Computed values

| Formula | Space group | System | Theory | Remark | Result | lab value |
|---|---|---|---|---|---|---|
| Ge2SeTe | Pmc21 | - | OFR2 | - | electron band mass 0.23 m₀ | - |
| Ag2MgSiS4 | I-42m | Ag_{Mg} (q = 0), 32-site supercell | DFT-r2SCAN | - | mean outward displacement of first-shell atoms from the defect site 0.026 Å; maximum host-atom displacement 0.028 Å | - |
| NiCs2Br5(100) surface | I4mm | thickness t = 7.5 Å | DFT-PBEsol | - | net spin moment 0.1 Bohr magnetons per atom | - |
| Sr3CaIr2Au2In8 | Cm | - | DFT-r2SCAN | - | DOS within ~0.4 eV of E_F 0.440 states/eV per atom; Sr2IrAuIn4–Ca2IrAuIn4 mixing energy (Amm2 endmembers as reference) 0.242 meV atom⁻¹ | - |
| Fe2Ge(10-10) surface | P-62m | thickness t = 22.8 Å | DFT-PBEsol | - | DOS within ~0.2 eV of E_F 0.742 states/eV per atom; degree of spin polarisation around E_F -57.79 %; maximum atom-resolved spin moment 2.548 μB | - |
| SnGe7S2Se4Te2 | I4mm | - | PET-OMat-S (machine-learned potential) | - | highest Gamma-point phonon wavenumber of the calculated cell 249.3 1/cm | - |
| Y2CoAl4Ge2 | - | (001) film, about 10 Å thick (on the ordered crystal's own axes), with Sc for the outermost Y | AM05 | - | WF 3.0 eV | - |
| Mo2Cu2O7 | P-1 | - | DFT-r2SCAN | - | formation energy from the elements -1.6 eV per atom | - |
| CuPdSrGe2 | I-4m2 | - | GAM | - | DOS within ~0.4 eV of E_F 0.457 states/eV per atom | - |
| ZnHgMg2Te4(11-20) surface | P3m1 | thickness t = 9.0 Å | SG4 | doubtful: it includes the strain energy of another functional's geometry | surface energy 0.2 J/m^2 | - |
| Cs2U2O7 (caesium diuranate) | C2/m | V_{O} (q = 0) (4-fold site), 33-site supercell | DFT-PBEsol | - | total spin moment per cell 2 μB | - |
| AgYS2 | P212121 | - | DFT-PBEsol | - | formation energy from the elements -1.4 eV per atom | - |
| V3W | Cmcm | - | PET-OMAD-S (machine-learned potential) | - | volume per atom 14 Å³/atom | - |
| AgInTe2 (silver indium ditelluride) | P3m1 | (11-20) slab, thickness t = 4.6 Å | MACE-MPA-0 (machine-learned potential) | - | surface energy 0.2 J/m^2 | - |
| K2PbHfSe4 | P2/m | neutral K-on-Pb antisite, 32-atom cell | DFT-r2SCAN | doubtful | total spin moment per cell 0.471 μB; maximum atom-resolved spin moment 0.040 μB | - |
| PdLiKCl6 | P312 | - | DFT-PBEsol | without LO-TO splitting | highest-frequency Γ mode without LO–TO splitting 350 1/cm | - |
| NbCo2Ga | Fm-3m | (110) surface, 4.2 Å film | BEEF-vdW | - | WF 4.5 eV | - |
| NiAuSb(110) surface | F-43m | thickness t = 4.2 Å | HISS+SOC | - | DOS within ~0.2 eV of E_F 0.498 states/eV per atom | - |
| SrMgPd | Pnma | (100) surface, 11.3 Å film | DFT-HSE06 | - | theoretical energy band gap 0.0 eV | - |
| Ag4Au5Ge(101) surface | P4/mmm | thickness t = 11.4 Å | MS-B86bl | - | WF 4.5 eV | - |
| Zr4CN3 | P4/mmm | (110) surface, 4.6 Å film | PET-OMat-S (machine-learned potential) | - | surface energy 1.3 J/m^2 | - |
| HgZnC4N4Se4 | I-4 | - | r2SCAN+rVV10 | - | theoretical widest gap in the density of states around E_F 2.605 eV; theoretical gap between the highest occupied and lowest unoccupied levels 2.605 eV | - |
| Zn2SrP2 | I4/mmm | Al_{Zn}, 1 in every 10 substituted | DFT-r2SCAN | - | theoretical widest gap in the density of states around E_F 0.551 eV; theoretical gap between the highest occupied and lowest unoccupied levels 0.000 eV | Zn2SrP2 (P-3m1): optical gap 1.7 eV (an indirect gap, at an unstated temperature, from a diffuse-reflectance Tauc plot, on a powder) |
| Hf2Si (dihafnium silicide) | I4/mcm | - | HISS | - | DOS within ~0.4 eV of E_F 0.273 states/eV per atom | - |